Calculations on orthorhombic K₂MgH₃F (Immm) (under 1.5 GPa pressure) with r²SCAN+D4 yield an ε(0) of 6.3.

With GGA-PBEsol, we obtain for orthorhombic ordered SrSi₁.₅Ge₀.₅ (Pmm2) an average volume per atom of 23.1 Å³/atom.

With r²SCAN, we obtain for tetragonal Y₂Sb (P4/nmm) an electronic density of states near the Fermi level (within about 0.2 eV) of 0.740 states/eV per atom, a directionally averaged bare plasma frequency of 2.937 eV, an in-plane Drude plasma frequency of 3.482 eV, an intraband plasma energy for polarisation parallel to the c axis of 1.274 eV, an orientationally averaged ρλ figure of merit of 21.32 10⁻¹⁶ Ω m² and an ab-plane ρ × λ of 15.26 10⁻¹⁶ Ω m².

Calculations on monoclinic PdSnS₄ (C2/m) with RPA@r²SCAN yield a ΔH_f of -0.46 eV per atom.

Calculations on orthorhombic ordered Ba₀.₅Sr₀.₅AuGaSn₂ (Amm2) with r²SCAN (remark: doubtful) yield an electronic density of states near the Fermi level (within about 0.2 eV) of 0.349 states/eV per atom.

Calculations on triclinic MnWO₄ (manganese tungstate) (P1̄) with GGA-PBEsol (remark: not the ground state; doubtful: it relaxed to a cell whose proportions differ from the given one's by over 8%) yield a lowest ω_opt(Γ) (< 0 if imaginary) of 92.11 cm^-1.

Calculations on Na2HgSnSe4 (I-4) with GGA-PBEsol yield a directionally averaged hole effective mass (harmonic mean) of 0.447 m_0, a polycrystalline shear modulus in the Voigt-Reuss-Hill approximation of 5.90 GPa, an aggregate Young's modulus Y (VRH) of 16.37 GPa, a C11 of 41.48 GPa, a C12 of 24.77 GPa and a C13 of 23.89 GPa.

Calculations on tetragonal Au₅InP (P4/mmm) with GGA-PBEsol yield a ΔH_f of 0.02 eV per atom.

Calculations on hexagonal YPd₂Al₃ (P6/mmm) (+3% biaxial strain parallel to (101̄0)) with GGA-PBEsol yield an electronic density of states near the Fermi level (within about 0.2 eV) of 0.412 states/eV per atom, a strain energy per atom of 23.13 meV/atom and a direction-averaged in-plane stress σ_ip (positive for tension) of 6.868 GPa.

With GGA-PBEsol, we obtain for monoclinic CsKSe (C2/m) (in the unit cell of CsTlSe) an ε(0) of 6.1.

With GFN1-xTB (tight binding), we obtain for trigonal ordered InP₀.₅As₀.₂₅Sb₀.₂₅ (P3m1) (-2% biaxial strain parallel to (0001)) an average volume per atom of 28.0 Å³/atom.

With PET-OMat-S (machine-learned potential), we obtain for orthorhombic SnNbGe₂ (Pmc2₁) a bulk modulus of 94 GPa.

Calculations on 3R-niobium diselenide with HSE06+D3(BJ) yield an electronic density of states near the Fermi level (within about 0.4 eV) of 0.591 states/eV per atom.

With PET-OMAD-S (machine-learned potential), we obtain for trigonal InGaAsBi (P3m1) an average volume per atom of 29.9 Å³/atom.

With GGA-PBEsol, we obtain for trigonal ordered Cd₀.₂₅Zn₀.₇₅S₀.₇₅Se₀.₂₅ (P3m1) a computed smallest direct gap of 1.316 eV.

With SCAN, we obtain for cubic Sr₂HfAlO₆ (Fm3̄m) a ΔH_f of -3.35 eV per atom.

With rev-vdW-DF2, we obtain for cubic SrHfF₆ (Fm3̄m) (relaxed from Fm-3m) a ΔH_f of -3.96 eV per atom.

Calculations on LaRh2B2C (I4/mmm) with r²SCAN yield a lowest ω_opt(Γ) (< 0 if imaginary) of 105.4 cm^-1.

Calculations on tetragonal Fe₂Cu₃ (I4/mmm) with HSE yield a ΔH_f of 0.08 eV per atom.

With GGA-PBEsol, we obtain for trigonal Pd₂In₃ (P3̄m1) (+2% strain applied along the [112̄0] axis) (remark: doubtful: the k-mesh, or the interpolation on it, may be too coarse; without LO-TO splitting) a maximum zone-center phonon frequency (no LO-TO splitting) of 183 cm^-1.

Calculations on Y2CuAu (Fm-3m) with r²SCAN yield an average volume per atom of 22.0 Å³/atom.

With MACE-MPA-0 (machine-learned potential), we obtain for orthorhombic Ni₂AuSn (Cmcm) an average volume per atom of 14.8 Å³/atom.

With PET-OMat-S+D3(BJ) (machine-learned potential), we obtain for KMgCuS2 (P2/c) (at 1.5 GPa) (remark: doubtful) an average volume per atom of 20.9 Å³/atom.

With HSE, we obtain for tetragonal Rb₂S (rubidium sulfide) (P4₂/mnm) a computed smallest direct gap of 2.085 eV.

With HISS, we obtain for trigonal Co₂Al₂Si (P3̄m1) a C33 of 339.6 GPa, a C44 of 126.5 GPa, a VRH Poisson's ratio of 0.261, a longitudinal wave velocity of the polycrystalline aggregate of 7.901 km/s, a polycrystalline shear wave velocity of 4.494 km/s and a θ_D from elastic constants of 644.8 K.

Calculations on tetragonal Hf₂TiInC (P4/mmm) with PET-OMat-S (machine-learned potential) (remark: without LO-TO splitting) yield a maximum zone-center phonon frequency (no LO-TO splitting) of 597 cm^-1.

Calculations on trigonal SnGeSi₄ (P3m1) with r²SCAN yield an average volume per atom of 22.8 Å³/atom.

Calculations on tetragonal Mn₃AgN (P4̄m2) with AM05 yield an electronic density of states near the Fermi level (within about 0.4 eV) of 0.837 states/eV per atom and a highest spin magnetic moment among all atomic sites of 2.842 μB. As measured, Mn3AgN (Pm-3m) has an ordered moment of 3.1 μB (for Mn, at 4.2 K).

With HSE12s, we obtain for trigonal TaCr₂SiC₄ (P3m1) (under 4.5 GPa pressure) a computed VBM–CBM gap of 0.00 eV.

With BEEF-vdW, we obtain for SnHf2S2Se4 (C2) a ΔH_f of -1.03 eV per atom.

With GGA-PBEsol, we obtain for tetragonal Sb₃O₄I (P4/mmm) a conduction-band effective mass of 0.20 m_0.

With HSE, we obtain for In5GaAs3PSb2 (P1) a computed VBM–CBM gap of 0.33 eV.